Calculated properties

crystal & symmetry & case & observed & method & result \\
\hline
Mg3Ni2Rh2Sn5 & R3m & - & - & DFT-r2SCAN & enthalpy of formation -0.31 eV per atom \\
wurtzite aluminum phosphide & - & - & - & HSE06+D3 & volume per atom 19.9 A^3/atom \\
double perovskite barium yttrium tantalate & Fm$\bar{3}$m & - & band gap = 4.6 eV (powder, diffuse reflectance) & G0W0@r2SCAN & G0W0-corrected r2SCAN minimum direct band gap 5.53 eV; offset of the smallest direct gap above the band gap in G0W0 starting from r2SCAN 0.00 eV \\
BaAuSi & P63/mmc & - & - & r2SCAN+rVV10 & net magnetization 0.00 Bohr magnetons per atom \\
Ga$_{3}$Nb$_{5}$ & I4/mcm & - & - & DFT-PBEsol & net magnetization 0.00 Bohr magnetons per atom \\
GaAs–GaSb alloy (8% GaSb) doped with Zn to 10^19.35 cm⁻³, grown at 500 °C, anion share 0.6 and a hydrogen partial pressure of 10^−1 bar, with a post-growth anneal at 400 °C & - & - & - & HSE (33% exact exchange) with PBEsol spin-orbit shift & acceptor level measured from the valence-band edge 0.0226 eV \\
Al & Fm-3m & (110) surface & Al (Fm-3m): mean surface energy = 1.08 J/m² (solid at melting point) & DFT-PBE & surface energy γ 1.01 J/m² \\
Hf5GaGe3 & P63/mcm & compare: mixture & - & LDA against the same mixture & formation energy with respect to competing phases (LDA) 29 meV atom⁻¹ \\